DFT results

At the DFT (PBE) level, ordered Ba0.5Ca0.5ZrO3 in No. 123 shows a ρ_calc of 5.159 g/cc, a mean NN distance of 2.250 Å, a lattice parameter along the a axis of 4.187 Å, a unit-cell parameter c of 8.370 Å and a mean distance between the zirconium site and the 6 closest atoms of 2.093 Å.
At the HSE06@PBE level, GeSi5N8 in I-4 shows a calculated bandgap of 5.06 eV.
According to DFT (r2SCAN), ordered Zr0.25Ti0.75Si0.5Ge0.5 in No. 6 has a cell volume per atom of 16.1 A^3/atom.
At the DFT (PBEsol) level, C15 HfV2 shows a DOS near E_F (about ±0.2 eV) of 2.221 states/eV per atom.
According to PET-MAD-S 1.6 (machine-learned potential), In4BN3As2 in No. 160 has a wavenumber of the lowest-lying optical phonon at the Brillouin zone centre (negative if imaginary) of -371.8 cm-1.
At the DFT (PBEsol) level, Cd3S2Se in No. 8 (ε_biax = -1.5% in the (100) plane) shows a maximum first-shell bond length around cadmium of 2.622 Å and a strain along the (100) plane normal of 1.844 %.
According to DFT (PBE), ZnTe in No. 160 has a ρ_calc of 5.432 g/cc, a mean NN distance of 2.674 Å, a lattice parameter along the a axis of 4.371 Å, a unit-cell parameter c of 10.69 Å and a smallest separation between any zinc atom and another atom of 2.674 Å. Measurements on ZnTe (F-43m) find a density of 5.51 g/cm³ (300 K).
According to DFT (PBE), Nb2O5 in No. 10 has a cell volume per atom of 14.0 A^3/atom. Experimentally, Nb2O5 (C2/c) has a volume of 11.91 Å³/atom (diffraction).
According to DFT (r2SCAN), ordered Hf0.25Zr0.5Ti0.25O2 in No. 21 (ε_biax = +3% in the (001) plane, all other strains zero) has a mean NN distance of 2.051 Å, a minimum distance from Ti to its nearest neighbors of 2.005 Å and a maximum first-shell bond length around titanium of 2.065 Å.
At the DFT (PBE) level, ilmenite CdSnO3 in No. 148 shows a relative energy vs. the Cm polymorph of -126.2 meV/atom.
At the DFT (PBEsol) level, Fe6PtNi in No. 123 (ε_biax = -0.75% in the (110) plane) shows a cell volume per atom of 11.7 A^3/atom.
According to mBJ, Cd5S4Se in R3m has a directional harmonic mean hole mass ⟨1/m_h*⟩⁻¹ of 0.624 m_0.